Simulation summary

Crystal	Space group	System	experiment	Functional	Theoretical E_g [eV]
CoSn	Pm-3m	on the lattice of CoGa	unstrained CoSn (P6/mmm): band gap 0 eV (metallic, no gap)	PBEsol	0.00
marcasite-type RuAs2	Pnnm	-0.75% biaxial strain in the (100) plane	unstrained RuAs2 (Pnnm): band gap 0.8 eV	PBEsol	0.42
zinc-blende cadmium(II) selenide	#216	+1.6% biaxial strain in the (111) plane	unstrained CdSe (sphalerite, F-43m): band gap 1.7 eV (300 K, direct)	LDA	0.42
gallium monophosphide (GaP)	-	-	band gap 2.24 eV (p-type)	HSE06@PBE	2.24
trigonal AlCuNi	#156	-	-	LDA+SOC	0.00
wurtzite boron monophosphide	-	-	BP (F-43m): band gap 2.0 eV (300 K)	PBEsol	0.82
Ta3Sn	Pm-3n	-	band gap 0 eV (A15, a metal, no gap)	MS2	0.00
cubic BaF2	Fm-3m	-2.4% uniaxial strain along [001]	unstrained BaF2 (Fm-3m): band gap 10.5 eV	vdW-DF	6.57
trigonal GaBP₂	#156	+3.6% biaxial strain in the (0001) plane	-	HSE06@PBE	1.33
Li2CN2	I4/mmm	at 6 GPa	-	rSCAN	4.17
β-Cu₂BaS₂	-	-	Cu2BaS2 (phase not stated): band gap 2.3 eV	PBE0	2.14
tetragonal AlScN₂	#123	+2.4% uniaxial strain along [110]	-	PBEsol	0.60